DFT results

crystal & symmetry & system & functional & result & experimental value \\
\hline
cubic YLu$_{3}$Al$_{4}$ & Im-3m & - & r2SCAN-L & density of electronic states g(E) within roughly 0.4 eV on either side of the Fermi level 0.429 states/eV per atom; mixing enthalpy with respect to Pm-3m YAl and Pm-3m LuAl 4.549 meV/atom & - \\
tetragonal NaSbW$_{2}$O$_{8}$ & I-4 & - & DFT (r2SCAN) & hole effective mass m$_{h}$* harmonically averaged over directions 1.188 m_0 & - \\
orthorhombic silicon(IV) sulfide & Ibam & - & r2SCAN+D3(BJ) & lowest q = 0 optical phonon frequency ν$_{opt}$ (minus sign if imaginary) 82.24 1/cm & - \\
monoclinic K$_{2}$GaYO$_{4}$ & P2/m & - & DFT (PBEsol) & atomic volume 14.0 Å^3/atom & - \\
trigonal ordered Mg$_{2}$Si$_{0.5}$Ge$_{0.5}$O$_{4}$ & P3m1 & - & hybrid DFT (HSE06) & theoretical band gap E$_{g}$ 5.91 eV & - \\
Mg3SSe2 & Immm & -1% biaxial strain in the (001) plane & DFT (r2SCAN) & strain energy E$_{s}$ 1.996 meV/atom; mean biaxial stress (tension positive) -1.622 GPa & - \\
cubic YZrLi$_{2}$ & Fm-3m & - & DFT (r2SCAN) & density of electronic states g(E) within roughly 0.2 eV on either side of the Fermi level 1.259 states/eV per atom; mean carrier speed at the Fermi energy 2.451 10⁵ m/s; isotropically averaged Drude plasma energy 3.350 eV; directionally averaged resistivity–mean free path product 13.51 10⁻¹⁶ Ω m² & - \\
CaF2 & Fm-3m & - & DFT (PBEsol) & atomic volume 13.3 Å^3/atom & volume = 13.50 Å³/atom (100 K, diffraction) \\
tetragonal BaCuSn$_{3}$ & I4mm & +1% biaxial strain in the (100) plane, other dimensions held & hybrid DFT (HSE06) & density of electronic states g(E) within roughly 0.2 eV on either side of the Fermi level 0.240 states/eV per atom; strain energy E$_{s}$ 0.550 meV/atom; mean biaxial stress (tension positive) 0.665 GPa & - \\
monoclinic ordered CsCuTe$_{0.75}$Se$_{0.25}$ & Cm & -4.5% uniaxial strain along [100] & DFT (PBEsol) & strain energy E$_{s}$ 4.339 meV/atom; longitudinal stress in uniaxial tension (+) or compression (−) -0.759 GPa & - \\
orthorhombic ordered Ga$_{0.2}$Al$_{0.8}$P$_{0.4}$As$_{0.6}$ & Imm2 & - & GFN1-xTB (tight binding) & atomic volume 21.8 Å^3/atom & - \\
orthorhombic TiTaMo$_{3}$ & Fmm2 & - & EAM (force field) & atomic volume 16.4 Å^3/atom & - \\
Ti2AlC & R3m & - & DFT (r2SCAN) & density of electronic states g(E) within roughly 0.2 eV on either side of the Fermi level 0.333 states/eV per atom; mean carrier speed at the Fermi energy 4.365 10⁵ m/s & - \\
tetragonal PdNi$_{2}$Al & P4/mmm & - & PET-OMat-S (machine-learned potential) & stiffness matrix element C44 101.0 GPa; VRH Poisson's ratio 0.335; longitudinal sound speed in the polycrystalline material 5.669 km s⁻¹; speed of sound (shear waves, polycrystal) 2.822 km s⁻¹; Debye temperature from elastic wave velocities 406.3 K & - \\
orthorhombic HgP$_{2}$ & Pna2$_{1}$ & - & r2SCAN+D4+SOC & theoretical band gap E$_{g}$ 1.51 eV & - \\
TiAuAl & P-62m & - & DFT (PBEsol) & density of electronic states g(E) within roughly 0.2 eV on either side of the Fermi level 0.969 states/eV per atom; Voigt–Reuss–Hill shear modulus 51.82 GPa; modulus of elasticity (Hill average) 138.6 GPa; stiffness matrix element C11 222.1 GPa; stiffness matrix element C12 120.0 GPa; stiffness matrix element C13 119.7 GPa & - \\